Zn2AlO4 (space group I4/mmm)
functional: PBEsol
ΔHf: -1.53 eV atom⁻¹

B-tantalum(V) oxide
functional: GLLB-SC
calculated direct gap Eg,dir: 5.823 eV
lab value: Ta2O5 (Amm2): band gap 4.0 eV (powder, diffuse reflectance)

1T-silicon ditelluride
functional: HSE06+D3(BJ)
volume: 25.3 Å³/atom

Ni3Au (space group I4/mmm), on the lattice of Ni3Cu
functional: PBEsol
mean nearest-neighbour distance: 2.462 Å
Au-site bond length averaged over the 12 nearest neighbours: 2.464 Å

WIr5 (space group Amm2)
functional: PBEsol
volume: 14.3 Å³/atom

Sb2SeS2, sheet, -1.5% biaxial strain in its plane
functional: r2SCAN
average electron effective mass: 0.22 mₑ

rock-salt mercury oxide, at 16 GPa
functional: r2SCAN
density of states N(E) averaged over approximately EF ± 0.2 eV: 0.333 states/eV per atom
avg. Fermi velocity vF: 3.277 10⁵ m/s

MoTaS2Se2 (space group P-6m2), +1.6% biaxial strain in the (0001) plane
functional: LDA
density of states N(E) averaged over approximately EF ± 0.2 eV: 0.482 states/eV per atom

CuVO3 (space group Im-3)
functional: TPSS
density of states N(E) averaged over approximately EF ± 0.4 eV: 0.663 states/eV per atom

MoCo4Pt (space group F-43m), +2% biaxial strain in the (001) plane
functional: LDA
remark: doubtful
magnetocrystalline anisotropy K per atom (K > 0 for an easy axis): 0.014 meV atom⁻¹
MAE density (easy axis if positive): 0.189 MJ/m³
local orbital moment on the most magnetic species: 0.031 Bohr magnetons
strain energy per atom: 13.84 meV atom⁻¹
avg. in-plane stress (+ = tension): 9.264 GPa

FeCo6Sb (space group P4/mmm)
functional: PET-OMat-S (machine-learned potential)
C44: 101.7 GPa
Hill-averaged Poisson ratio: 0.246
polycrystalline longitudinal sound velocity: 4.782 km/s
vt (polycrystal): 2.776 km/s
Debye temperature (elastic): 402.1 K

MgNiO2 (space group P4/mmm)
functional: MACE-MPA-0 (machine-learned potential)
Debye temperature (elastic): 723.5 K

C14H12Cl6Si2 (space group P-1)
functional: HSE06+D3
remark: doubtful
average electron effective mass: 2.29 mₑ

Hf3Ni4 (space group I4/mmm)
functional: r²SCAN+rVV10
volume: 14.9 Å³/atom

Cd3Hg4S3Se4 (space group R3m)
functional: r2SCAN
ΔHf: -0.32 eV atom⁻¹

NiAgCu5 (space group R3m), +1% biaxial strain in the (0001) plane
functional: PBEsol
density of states N(E) averaged over approximately EF ± 0.2 eV: 0.447 states/eV per atom
strain energy per atom: 2.270 meV atom⁻¹
avg. in-plane stress (+ = tension): 2.853 GPa

SnGeBi4Te8 (space group Cm), +3% uniaxial strain along [010], other dimensions held
functional: r²SCAN+D3(BJ)
calculated direct gap Eg,dir: 0.249 eV

CsMnSb (space group P4/nmm)
functional: LDA
magnetic moment: 0.00 Bohr magnetons per atom

RbAsS3 (space group Immm)
functional: HSE06
ΔHf: -0.53 eV atom⁻¹

LiBSe2 (space group I-42d)
functional: LDA
volume: 16.9 Å³/atom

Fe4CoPt3 (space group P4/mmm)
functional: r2SCAN
magnetic moment: 1.94 Bohr magnetons per atom

Ge3S4Se2, 2D sheet
functional: r2SCAN
remark: doubtful: the gap is so narrow that the bands may be inverted
hole conductivity effective mass (directional harmonic mean): 0.326 mₑ

SrPt4Bi6 (space group C2/c)
functional: MACE-MPA-0 (machine-learned potential)
Voigt–Reuss–Hill shear modulus: 18.33 GPa
Hill Young's modulus EH: 50.53 GPa
Hill-averaged Poisson ratio: 0.378
polycrystalline longitudinal sound velocity: 2.858 km/s
vt (polycrystal): 1.266 km/s
Debye temperature (elastic): 140.1 K

alpha-quartz SiO2 (space group P3221), +1.5% shear strain between [0001] and [11-20]
functional: HSE06
calculated direct gap Eg,dir: 8.012 eV
strain energy per atom: 0.459 meV atom⁻¹
shear stress: 0.810 GPa
lab value: unstrained SiO2 (P42/mnm): optical gap 8.75 eV (single crystal, 290 K, optical absorption threshold)

MgAl3 (space group I4/mmm), on the lattice of VAl3
functional: SCAN
density of states N(E) averaged over approximately EF ± 0.2 eV: 0.326 states/eV per atom
avg. Fermi velocity vF: 13.18 10⁵ m/s

Pb2Cu2ZnO2S2 (space group I4/mmm)
functional: r2SCAN
average electron effective mass: 0.46 mₑ

NbAs2 (space group C2/m), started as C2/m
functional: PET-OMat-S (machine-learned potential)
volume: 18.6 Å³/atom
lab value: volume 18.01 Å³/atom (295 K, diffraction)

BaNa6As (space group R-3m)
functional: WC
volume: 33.4 Å³/atom

MnFeRhGe (space group F-43m), -2.4% biaxial strain in the (111) plane, other dimensions held
functional: PBEsol+DMFT
calculated energy gap: 0.00 eV

In2AlSe4 (space group I-4), +1.5% biaxial strain in the (001) plane, other dimensions held
functional: r2SCAN
density of states N(E) averaged over approximately EF ± 0.2 eV: 0.335 states/eV per atom
strain energy per atom: 2.475 meV atom⁻¹
avg. in-plane stress (+ = tension): 0.879 GPa

SnSeS (space group P4/mbm)
functional: HSE06
density of states N(E) averaged over approximately EF ± 0.4 eV: 0.043 states/eV per atom

GdSn3 (space group P4/mmm), -1% uniaxial strain along [110]
functional: PBEsol
volume: 25.0 Å³/atom
lab value: unstrained GdSn3 (Pm-3m): volume 25.46 Å³/atom (diffraction)